First-principles data

Task: estimate the DFT-PBEsol result for KRbY2Cd2As4 [No. 8] (-1.5% biaxial strain parallel to (001)).
Answer: calculated minimum vertical band gap 0.846 eV

Task: estimate the DFT (LDA) result for CsBa2PI2 [No. 187] ([0001]–[11-20] shear strain: +1.12%) (remark: without LO-TO splitting).
Answer: highest-frequency Γ mode without LO–TO splitting 228 cm⁻¹

Experiment gives Si (P63/mmc) a = 3.84, c = 12.59 Å (4H, single crystal, X-ray diffraction). Experiment gives Si (diamond structure, Fd-3m) a density of 2.35 g/cm³.
Q: What does DFT (r2SCAN) give for 4H-silicon [No. 194]?
A: The ρ_calc is 2.320 g cm⁻³, the mean nearest-neighbor separation is 2.352 Å, the unit-cell edge length a is 3.838 Å, the cell parameter along the c axis is 12.61 Å and the ⟨dNN⟩ (Si site, 4-fold coordination) is 2.355 Å.

Experiment gives unstrained ZnV2O6 (C2/m) a smallest direct gap of 2.6 eV (powder, diffuse reflectance).
Q: What does DFT (r2SCAN) give for ZnV2O6 [C2] (+1.5% biaxial strain in the (001) plane)?
A: The calculated minimum vertical band gap is 2.885 eV.

Task: estimate the MACE-MPA-0 (machine-learned potential) result for Ca3ZrTi2O9 (calcium zirconium titanium oxide) [No. 123].
Answer: formation energy -3.20 eV per atom

Q: What does GLLB-SC give for ScTaCl8 (scandium tantalum chloride) [No. 3] ([010]–[100] shear strain: +2.25%) (remark: doubtful)?
A: The hole effective mass mh* harmonically averaged over directions is 2.298 m₀.

Task: estimate the PW91 result for AlB2-type HfB2 [P6/mmm].
Answer: electronic DOS in a window of about ±0.2 eV centered on the Fermi energy 0.102 states/eV per atom

Q: What does SevenNet-l3i5 (machine-learned potential) give for PdFe5 [P-6m2]?
A: The elastic tensor component C44 is 49.37 GPa.

Task: estimate the DFT-PBEsol result for Na2NiCl4 [I41/amd] (+4.5% biaxial strain in the (001) plane).
Answer: magnetic moment per atom 0.29 μB per atom

Q: What does DFT-PBEsol give for PVO3 [No. 99] (P = 5 GPa)?
A: The calculated bandgap is 0.00 eV.

Q: What does SevenNet-l3i5+D3(BJ) (machine-learned potential) give for Mg2SnGeO6 [No. 146] (remark: without LO-TO splitting)?
A: The highest-frequency Γ mode without LO–TO splitting is 698 cm⁻¹.

Q: What does hybrid DFT (HSE06) give for ordered Cd0.5Zn0.5O [No. 156] (+4.5% biaxial strain parallel to (0001))?
A: The calculated minimum vertical band gap is 1.492 eV.

When MnCo2Ge (Fm-3m) is measured, the band gap is 0 eV (L21 Heusler, metallic, no gap).
Q: What does LAK give for Heusler MnCo2Ge?
A: The calculated bandgap is 0.00 eV.

In the lab, LaFeO3 (Pnma) shows a formation enthalpy of -1351 kJ/mol (compiled experimental thermochemistry).
Task: estimate the DFT-PBE result for LaFeO3 [Pm-3m] (remark: doubtful: it includes the strain energy of another functional's geometry).
Answer: formation energy -2.35 eV per atom

Q: What does DFT-PBE give for a sheet of CaSn3O4 (calcium tin oxide) (+3% in-plane biaxial strain) (remark: doubtful)?
A: The ionization potential (IP) is 4.94 eV.

Q: What does DFT-PBE give for the Mn-Co-Ni compound MnCoNi6 [No. 25] (+1.5% uniaxial strain parallel to [001])?
A: The electronic DOS in a window of about ±0.2 eV centered on the Fermi energy is 1.173 states/eV per atom, the DOS spin polarization near EF is -63.90 %, the largest on-site spin moment is 3.245 μB, the strain energy per atom is 1.678 meV per atom and the uniaxial stress σ (positive in tension) is 3.336 GPa.

Experiment gives unstrained Rb2SiF6 (Fm-3m) a highest zone-centre phonon of 732 cm⁻¹ (powder, infrared absorption in Nujol mull).
Q: What does DFT-PBEsol give for rubidium hexafluorosilicate [No. 225] (+1% uniaxial strain parallel to [111]) (remark: without LO-TO splitting)?
A: The highest-frequency Γ mode without LO–TO splitting is 714 cm⁻¹.

Q: What does CHGNet 0.3.0 (machine-learned potential) give for the Be-Pt compound Be12Pt [No. 139] (+2.25% strain along the [001] axis, no transverse cell relaxation) (remark: without LO-TO splitting)?
A: The highest-frequency Γ mode without LO–TO splitting is 616 cm⁻¹.

Task: estimate the PET-OMAD-S+D3(BJ) (machine-learned potential) result for 1T-HfS2 [P-3m1].
Answer: lowest zone-center optical phonon frequency (negative if imaginary) 154.4 cm⁻¹

Task: estimate the DFT-PBE result for InGaAl2Sb4 (indium gallium aluminum antimonide) [No. 115] (remark: doubtful: the gap is so narrow that the bands may be inverted).
Answer: hole effective mass mh* harmonically averaged over directions 0.058 m₀

In the lab, unstrained LiZnN (F-43m) shows a band gap of 1.98 eV (photoacoustic spectroscopy).
Task: estimate the GW (G0W0 from PBE) result for half-Heusler lithium zinc nitride (+1.6% biaxial strain parallel to (110), zero out-of-plane strain).
Answer: calculated bandgap 1.19 eV

Task: estimate the PET-OMat-S (machine-learned potential) result for CuInW2O8 [C2/c] (+4.5% shear strain between [001] and [010]).
Answer: strain energy per atom 4.984 meV per atom and σ_shear 2.884 GPa

Q: What does PBE+U give for LuEu2Rh3Si8 (lutetium europium rhodium silicide) [No. 71]?
A: The largest on-site spin moment is 6.670 μB.

Task: estimate the DFT-PBE result for HfZrSiGeO8 [No. 82] ([110]–[001] shear strain: +2.25%).
Answer: mean nearest-neighbor separation 1.798 Å, smallest first-neighbour distance of germanium 1.786 Å and longest Ge–neighbour distance in the first coordination sphere 1.788 Å

In the lab, ZnSiO3 (R-3) shows a density of 5.253 g/cm³ (ilmenite, X-ray density, powder X-ray diffraction) and a = 4.746, c = 13.757 Å (ilmenite).
Q: What does DFT-PBE give for ilmenite-type ZnSiO3 [R-3]?
A: The ρ_calc is 5.028 g cm⁻³, the mean nearest-neighbor separation is 1.833 Å, the unit-cell edge length a is 4.806 Å, the cell parameter along the c axis is 14.01 Å and the ⟨dNN⟩ (Si site, 6-fold coordination) is 1.810 Å.

Task: estimate the PET-OMat-S (machine-learned potential) result for TaSiC2 [No. 156].
Answer: cell volume per atom 12.4 Å³ per atom

Task: estimate the PET-OMat-S (machine-learned potential) result for Ge3Si5 [P3m1].
Answer: formation energy 0.03 eV per atom

Q: What does hybrid DFT (HSE06) give for K2Ag2SeTe [No. 99] (+2% biaxial strain parallel to (001))?
A: The calculated minimum vertical band gap is 1.290 eV.

Task: estimate the PET-OMat-S (machine-learned potential) result for Nb3CS2 [No. 164] (P = 3 GPa).
Answer: cell volume per atom 14.5 Å³ per atom

Task: estimate the DFT (LDA) result for InGaN2 [P-4m2].
Answer: lowest zone-center optical phonon frequency (negative if imaginary) 146.4 cm⁻¹

Q: What does HSE06@PBE give for SnGeSb4Te8 [No. 1] (remark: doubtful: the step to a band edge, which was taken from another method's bands, may not hold here)?
A: The calculated minimum vertical band gap is 0.395 eV.

Task: estimate the DFT-PBE result for MnRuCo2Pt2Ni2 [No. 123] (-3.6% biaxial strain parallel to (001), zero out-of-plane strain).
Answer: mean nearest-neighbor separation 2.486 Å, smallest first-neighbour distance of ruthenium 2.427 Å and longest Ru–neighbour distance in the first coordination sphere 2.713 Å